Simulation summary

Within r²SCAN, the (100) face of CaPd$_{2}$PAs (I4mm, no. 107) (film thickness 6.3 Å) is found to have an electronic density of states near the Fermi level (within about 0.2 eV) of 0.364 states/eV per atom.
Within GGA-PBEsol, the (001) face of CoTeO$_{3}$ (Pnma, no. 62) (film thickness 7.9 Å) (remark: not the ground state) is found to have a CBM depth below vacuum of 4.48 eV.
Within r²SCAN+D3(BJ), Zn$_{2}$In$_{2}$S$_{5}$ (R3m, no. 160) is found to have a mean atomic volume of 21.7 Å³ per atom. When it is measured, the volume is 22.00 Å³/atom (diffraction).
Pt$_{7}$Cu$_{4}$ (P$\bar{1}$, no. 2) was studied in PET-OMAD-S (machine-learned potential), where its arithmetic mean of the Voigt and Reuss shear moduli equals 61.78 GPa, its VRH Young's modulus equals 169.4 GPa, its Voigt-Reuss-Hill Poisson ratio ν$_{VRH}$ equals 0.371, its longitudinal sound speed in the polycrystalline material equals 4.123 km s⁻¹, its v$_{t}$ (polycrystal) equals 1.869 km s⁻¹ and its Debye temperature from elastic constants equals 261.4 K.
GdPd$_{2}$SiGe (Cmcm, no. 63) was studied in GGA-PBEsol, where its bulk modulus B$_{0}$ equals 131 GPa.
Within GGA-PBEsol, a neutral antimony antisite on the zirconium site (Sb$_\text{Zr}$) (11-fold site) in Zr$_{6}$SiSb$_{2}$ (P31m, no. 157) (27-atom supercell, referenced to the pure elements) is found to have a formation enthalpy of 1.72 eV.
The (11$\bar{2}$0) face of Sc$_{4}$SnC$_{2}$Se (P$\bar{6}$m2, no. 187) (film thickness 3.4 Å) was studied in r²SCAN, where its nearest-neighbor distance averaged over all atoms equals 2.276 Å, its geometric slab thickness excluding atomic radii equals 2.619 Å and its shortest nearest-neighbor distance equals 2.069 Å.
YScAgCu (F$\bar{4}$3m, no. 216) was studied in rev-vdW-DF2 (remark: doubtful), where its Fermi velocity averaged over the Fermi surface equals 3.919 10⁵ m/s.
Within GGA-PBEsol, a neutral hydrogen interstitial (H$_\text{i}$) in CaRh$_{6}$As$_{4}$ (P$\bar{6}$m2, no. 187) (33-atom supercell, referenced to the pure elements) is found to have a formation enthalpy of 0.47 eV.
A (100) film of VCo$_{4}$Ga$_{3}$ (film thickness ~8 Å, {110}-oriented with respect to the parent cubic axes, Cu in place of the outermost Co) was studied in GGA-PBEsol, where its nearest-neighbor distance averaged over all atoms equals 2.424 Å, its vertical height h between the lowest and highest atoms equals 6.465 Å and its nearest-neighbour distance from a substitution site to the rest of the slab equals 2.437 Å.
Within LDA, a neutral Au-on-Pd antisite in Pd2Au (I4/mmm) (27-atom cell, Pd-rich) (remark: doubtful: it includes the strain energy of another functional's geometry) is found to have a formation enthalpy of -0.19 eV.
The (111) face of BaSr (Fd$\bar{3}$m, no. 227) (film thickness 11.0 Å) was studied in r²SCAN+SOC, where its surface energy equals 0.45 J/m².